Q: What does AM05+U give for CaFeF4 (I4/mcm)?
A: The magnetic moment is 0.67 μB/atom.

Q: What does GGA-PBE give for Fe1 O6 Ru1 Sb2 (C2/m) (at 5 GPa) (remark: doubtful)?
A: The magnetic moment is 0.48 μB/atom.

In experiments on Fe (fcc, Fm-3m), the saturation moment per atom is 2.5 μB (film, metastable fcc, epitaxial, high-spin, lattice constant 3.65 A).
Task: estimate the GGA-PBE result for austenite (elemental iron) (remark: not the ground state).
Answer: magnetic moment 1.04 μB/atom

Experiment gives MnSb (P63/mmc) a saturation moment per atom of 1.75 μB.
Task: estimate the GGA-PBEsol result for NiAs-type manganese monoantimonide (spins alternating (10-10) planes).
Answer: magnetic moment 0.00 μB/atom

Task: estimate the r2SCAN meta-GGA result for Cr3FeAs4 (P2/m).
Answer: magnetic moment 1.27 μB/atom

Task: estimate the GGA-PBEsol result for Mn1 Ni1 (P4/mmm) (+1.5% uniaxial strain along [001]).
Answer: magnetic moment 0.00 μB/atom

Experiment gives Fe0.5Ni0.5 (alloy, Fm-3m) a saturation moment per atom of 1.69 μB (experimental value quoted from Swartzendruber et al.).
Task: estimate the SCAN result for L10 FeNi.
Answer: magnetic moment 1.74 μB/atom

Task: estimate the GGA-PBEsol result for Nb1 O4 Ti1 (I-4m2) (at 2.5 GPa).
Answer: magnetic moment 0.09 μB/atom

Q: What does PBE+U give for F6 Hg1 Li1 Ni1 (P-31c)?
A: The magnetic moment is 0.00 μB/atom.

Q: What does HSE06 hybrid DFT give for MgMnF4 (Cmmm)?
A: The magnetic moment is 0.83 μB/atom.

Q: What does GGA-PBE give for Mn1 Pt1 Te2 (P-3m1)?
A: The magnetic moment is 0.92 μB/atom.

Q: What does r2SCAN meta-GGA give for ZnVFeO4 (Cmcm)?
A: The magnetic moment is 0.71 μB/atom.

Q: What does r2SCAN meta-GGA give for Al2 Co3 Ge1 O8 (Imm2)?
A: The magnetic moment is 0.21 μB/atom.

Task: estimate the GGA-PBE result for Fe3Cu3Se4 (Cm).
Answer: magnetic moment 0.63 μB/atom

Task: estimate the GGA-PBEsol result for Co1 Ni1 Pd1 (I4mm).
Answer: magnetic moment 0.96 μB/atom

Task: estimate the r2SCAN meta-GGA result for Hf3Ti2Ga3 (P63/mcm).
Answer: magnetic moment 0.21 μB/atom

As measured, unstrained LiFePO4 (orthorhombic olivine, Pnma) has a saturation moment per atom of 0.6286 μB (single crystal, in a saturating field, 5 K, pulsed-field magnetization).
Q: What does GGA-PBEsol give for olivine lithium ferrophosphate (-2% biaxial strain in the (001) plane) (remark: not the ground state)?
A: The magnetic moment is 0.57 μB/atom.

Q: What does GGA-PBE give for barium iron tantalate (Ba2FeTaO6) (P4/mmm) (remark: not the ground state)?
A: The magnetic moment is 0.43 μB/atom.

Task: estimate the DFT-LDA result for Mn1 Ru1 Se4 (Cmmm).
Answer: magnetic moment 0.44 μB/atom

Task: estimate the GGA-PBE result for Fe2RhCo (Cmmm) (+0.5% biaxial strain in the (100) plane).
Answer: magnetic moment 2.14 μB/atom

Q: What does SCAN give for Fe1 Mn1 Ni6 (P4/mmm) (+0.5% biaxial strain in the (001) plane)?
A: The magnetic moment is 1.36 μB/atom.

Q: What does r2SCAN meta-GGA give for Cr1 F2 O3 Ta1 (Cmcm)?
A: The magnetic moment is 0.43 μB/atom.

Q: What does PBE+U give for Al2 La1 O6 Ti1 (I-42m) (at 1.5 GPa)?
A: The magnetic moment is 0.10 μB/atom.

Task: estimate the GGA-PBE result for B2 Fe5 Ti3 (P4/mbm).
Answer: magnetic moment 0.10 μB/atom

Task: estimate the RPBE result for B4 Co1 Fe3 (Pm) (+3% uniaxial strain along [010], other dimensions held).
Answer: magnetic moment 0.45 μB/atom

Q: What does r2SCAN meta-GGA give for F6 Fe1 Ni1 Tl1 (C2/c)?
A: The magnetic moment is 0.00 μB/atom.

Task: estimate the GGA-PBEsol result for CoZnO2 (Cm) (-0.75% biaxial strain in the (001) plane).
Answer: magnetic moment 0.00 μB/atom

Q: What does RPBE give for a sheet of VS2 (on the lattice of TaS2)?
A: The magnetic moment is 0.33 μB/atom.

Q: What does GGA-PBEsol give for CuFeH4 (Cmmm)?
A: The magnetic moment is 0.30 μB/atom.

Q: What does GGA-PBEsol give for Cr1 O2 Pt1 (C2/m)?
A: The magnetic moment is 0.00 μB/atom.

Task: estimate the MS2 result for Ni2PBr (R3m).
Answer: magnetic moment 0.27 μB/atom

Q: What does GGA-PBEsol give for Co1 Fe2 Pd1 (Pmmm)?
A: The magnetic moment is 1.90 μB/atom.